r2SCAN+U with independent particles and HSE06's gap, where absorption reaches 1 per μm predicts that Al$_3$CrO$_6$ (space group R3) (gap: HSE06, wavelength: 589, thickness: 500) (remark: by direct transitions alone, 0.08 eV above the indirect gap) has a photon energy at which absorption reaches 1 per μm of 5.70 eV.

DFT (r2SCAN) predicts that U5Si2B4 (space group Immm) has a net moment of 0.68 μB/atom.

DFT (r2SCAN) gives rhenium dioxide (ReO$_2$) (space group P4$_2$/mnm) a largest atomic moment of 0.52 μB, a magnetisation of 0.00 T, a size of the spin polarisation at Fermi level of 0.0 % and a lead of parallel spins over the best other order of -25 meV per magnetic atom.

r2SCAN+rVV10 predicts that barium thiosilicate (Ba$_2$SiS$_4$) (space group Pnma) has a computed least direct gap of 3.61 eV.

r2SCAN+U predicts that RbFe2F6 (space group Imm2) has a net moment of 0.11 μB/atom.

DFT (r2SCAN) predicts that BaBe2P2 (space group P-3m1) has a volume of 18.9 Å³/atom.

r2SCAN+rVV10 predicts that sodium antimony disulfide (NaSbS$_2$) (space group C2) has a density of 3.70 g/cm³, an energy above competing phases of 7 meV/atom and a cohesive energy of 3.33 eV/atom. Experiment gives NaSbS2 (β, NaCl type, high-temperature modification, Fm-3m) a density of 3.54 g/cm³ (directly measured, not X-ray density).

DFT (r2SCAN) gives TlLu₂AsSe₂ (space group P-3m1) a volume of 26.3 Å³/atom.

r2SCAN+U predicts that Ba2MnF6 (space group I4/mmm) has a density of 5.19 g/cm³ and an energy above competing phases of 23 meV/atom.

DFT (r2SCAN) gives Ir$_4$LaPb (space group F$\bar{4}$3m) a shear modulus of 17 GPa and a Young's modulus of 49 GPa.

DFT (PBE) gives titanium monohydride (TiH) (space group Fm$\bar{3}$m) a density of 4.04 g/cm³, an energy above competing phases of 51 meV/atom, a cohesive energy of 4.10 eV/atom and a states at Fermi level of 1.00 per eV per atom.

DFT (r2SCAN) predicts that Sr4MnBi3O (space group P4/nmm) has a largest atomic moment of 4.25 μB, a magnetisation of 0.00 T, a size of the spin polarisation at Fermi level of 0.0 % and a lead of parallel spins over the best other order of -46 meV per magnetic atom.

r2SCAN+U predicts that MnPtF8 (space group C2) has a net moment of 0.00 μB/atom.

r2SCAN+rVV10 predicts that LaYOSe2 (space group P21/m) has a density of 5.44 g/cm³, an energy above competing phases of 26 meV/atom and a cohesive energy of 6.25 eV/atom.

DFT (r2SCAN) gives B$_2$LiNaO$_4$ (space group P2$_1$/c) a density of 2.45 g/cm³, an energy above competing phases of 29 meV/atom and a cohesive energy of 5.77 eV/atom.

hybrid DFT (HSE06) gives BeMg$_3$N$_4$Zn$_2$ (space group I2$_1$2$_1$2$_1$) an energy of formation of -0.50 eV/atom.

r2SCAN+U predicts that F$_{17}$K$_5$O$_4$V$_{10}$ (space group Cmmm) has an energy of formation of -2.82 eV/atom.

r2SCAN+rVV10 predicts that Al$_2$BaS$_6$Si (space group P1) has an energy of formation of -1.46 eV/atom.

DFT (r2SCAN) gives C54-titanium disilicide an energy of formation of -0.52 eV/atom. In the lab, it shows a formation enthalpy of -171 kJ/mol (solute-solvent drop calorimetry).

DFT (PBEsol) gives Ba$_4$Bi$_4$CaCd (space group I222) a computed least direct gap of 0.51 eV.

DFT (r2SCAN) predicts that Li$_3$LuNd$_2$S$_4$Se$_2$ (space group P$\bar{3}$m1) has a volume of 22.2 Å³/atom.

r2SCAN+D4 gives dihafnium sulfide (Hf$_2$S) (space group P6$_3$/mmc) a net moment of 0.00 μB/atom.

DFT (r2SCAN) predicts that CoFe$_3$Li$_2$O$_8$ (space group P2/c) has a density of 4.45 g/cm³ and a cohesive energy of 4.83 eV/atom.

DFT (r2SCAN) predicts that LuSiTi (space group P4/nmm) has a largest atomic moment of 0.65 μB, a magnetisation of 0.10 T, a size of the spin polarisation at Fermi level of 33 % and a lead of parallel spins over the best other order of 14 meV per magnetic atom.